We ran r²SCAN on intermetallic RuRh$_2$Ag (space group #123) and found that its ρλ figure of merit for basal-plane transport is 5.370 10⁻¹⁶ Ω m² and its ρ$_0$ × λ (∥ c) is 9.448 10⁻¹⁶ Ω m². When BeCdGe$_2$P$_4$ (space group #82) is calculated with PBEsol (remark: doubtful), the ε(0) is 13.7. When intermetallic Au$_3$In (space group #139) is calculated with r²SCAN, the lowest Γ-point phonon frequency excluding acoustic modes (imaginary reported as negative) is 39.27 cm-1. We ran AM05 on CaO$_8$TeZr$_2$ (space group #65) and found that its electron band mass is 0.79 mₑ. When lanthanum gold cadmium germanide (LaAuCdGe$_2$) (space group #119) is calculated with MACE-MPA-0 (machine-learned potential), the bulk modulus B$_0$ is 75 GPa. We ran PBEsol on CuGaSeTe (space group #24) ((100) biaxial strain, ε = +2.4%) and found that its E$_{strained}$ − E$_{unstrained}$ is 6.327 meV atom⁻¹ and its average in-plane stress (tensile positive) is 1.709 GPa. As measured, unstrained PdSi (Pnma) has a volume of 14.51 Å³/atom (diffraction). When MnP-type palladium monosilicide (space group #62) ((001) biaxial strain, ε = -3%) is calculated with r²SCAN, the volume is 14.3 Å³/atom. When intermetallic La$_4$AlGa$_3$ (space group #8) (under biaxial strain of +2% in the (001) plane, other dimensions fixed) is calculated with PBEsol (remark: without LO-TO splitting), the highest Γ-point phonon frequency is 266 cm-1. We ran r²SCAN on corundum-type In2O3 (space group R-3c) (+1.5% biaxial strain in the (11-20) plane, other dimensions held) and found that its average nearest-neighbour interatomic distance is 2.147 angstrom, its smallest first-neighbour distance of indium is 2.145 angstrom and its longest center-to-vertex distance in the In coordination polyhedron is 2.287 angstrom. We ran TPSS on cadmium mercury sulfide (CdHgS$_2$) (space group #122) (remark: doubtful: it includes the strain energy of another functional's geometry) and found that its E$_f$ is -0.35 eV per atom. We ran MACE-MPA-0 (machine-learned potential) on magnesium platinum oxide (MgPtO$_3$) (space group #161) and found that its volume is 10.8 Å³/atom. When indium gallium aluminum arsenide (In$_2$Ga$_2$AlAs$_5$) (space group #160) (same cell size and shape as In$_2$Ga$_2$AlP$_5$) is calculated with evGW0@r2SCAN, the calculated E$_g$ (direct) is 1.516 eV. When C$_2$GeSc$_6$Si (space group #225) ((001) biaxial strain, ε = +1.6%) is calculated with SCAN, the density of states within about 0.2 eV of the Fermi energy is 0.468 states/eV per atom. When intermetallic NiCu$_3$ (space group #65) is calculated with HSE06 (remark: doubtful: it includes the strain energy of another functional's geometry), the E$_f$ is 0.07 eV per atom. We ran LDA on Ir3Ge (space group I4/mcm) and found that its density of states within about 0.2 eV of the Fermi energy is 0.565 states/eV per atom. When NbIrP (space group P-62m) is calculated with PBEsol+DMFT, the largest local d moment surviving at long times in the paramagnet is 0.185 μB, the maximum equal-time d-shell moment is 1.739 μB and the mass enhancement factor is 1.107. We ran HSE03 on intermetallic LaScMo$_{10}$ (space group #139) and found that its density of states within about 0.4 eV of the Fermi energy is 0.626 states/eV per atom. When CaKO$_4$RbSn (space group #10) ((001) biaxial strain, ε = -1.5%) is calculated with PET-OMat-S (machine-learned potential), the E$_{strained}$ − E$_{unstrained}$ is 4.219 meV atom⁻¹ and the average in-plane stress (tensile positive) is -2.897 GPa. When ScMnCuPt (space group F-43m) is calculated with MACE-MPA-0 (machine-learned potential), the lowest Γ-point phonon frequency excluding acoustic modes (imaginary reported as negative) is 82.92 cm-1. Experimentally, HfO2 (P21/c) has a band gap of 5.8 eV (monoclinic). We ran LAK on m-hafnia and found that its calculated electronic band gap is 4.80 eV. We ran WC on magnesium platinum gallium germanide (Mg$_4$Pt$_2$GaGe) (space group #187) and found that its calculated electronic band gap is 0.00 eV. We ran rVV10 on F$_2$O$_6$P$_2$S (space group #147) and found that its lowest Γ-point phonon frequency excluding acoustic modes (imaginary reported as negative) is -176.8 cm-1. We ran HSE06 on CGeO$_6$Sn (space group #149) and found that its lowest Γ-point phonon frequency excluding acoustic modes (imaginary reported as negative) is -517.1 cm-1. We ran PBEsol on barium strontium niobium oxide (Ba$_3$SrNb$_2$O$_9$) (space group #164) ((10$\bar{1}$0) biaxial strain, ε = -3%) and found that its E$_{strained}$ − E$_{unstrained}$ is 15.00 meV atom⁻¹ and its average in-plane stress (tensile positive) is -5.089 GPa. We ran r²SCAN on titanium vanadium carbide (TiV$_2$C) (space group #63) and found that its E$_f$ is -0.47 eV per atom. We ran PBEsol on CaMgSi (calcium magnesium silicide) (space group #216) (remark: doubtful) and found that its relative permittivity ε$_r$ (electronic contribution, averaged over directions) is 13.12, its lattice thermal conductivity (κ$_{xx}$ + κ$_{yy}$ + κ$_{zz}$)/3 at 300 K is 6.269 W/m·K, its average lattice thermal conductivity of the isotopically pure crystal at 300 K is 6.411 W/m·K and its directionally averaged long-wavelength refractive index is 3.623. We ran HSE12+SOC on magnesium tin zinc telluride (MgSnZn$_2$Te$_4$) (space group #82) (same cell size and shape as CdSnZn$_2$Te$_4$) and found that its calculated E$_g$ (direct) is 1.917 eV. We ran rVV10 on As$_2$SSe$_2$ (space group #166) ((0001) biaxial strain, ε = -1.5%) and found that its volume is 22.9 Å³/atom. We ran PET-OMat-S (machine-learned potential) on rubidium potassium magnesium chloride (RbKMgCl$_4$) (space group #107) (remark: without LO-TO splitting) and found that its highest Γ-point phonon frequency is 258 cm-1. We ran HSE06 on Ti3Zn2Ga (space group P4/mmm) (-0.75% biaxial strain in the (001) plane) (remark: without LO-TO splitting) and found that its highest Γ-point phonon frequency is 253 cm-1. When WB$_4$ (tungsten tetraboride) (space group #194) is calculated with PBEsol (remark: without LO-TO splitting), the highest Γ-point phonon frequency is 954 cm-1. When intermetallic Ni$_2$AgAl$_3$ (space group #123) is calculated with r²SCAN, the phonon-limited basal-plane resistivity at 300 K is 6.695 micro-ohm cm, the phonon-limited resistivity along the c axis at 300 K is 8.028 micro-ohm cm, the λ$_e$-ph is 0.306 and the electronic MFP λ$_e$ (T = 300 K) is 16.97 nm.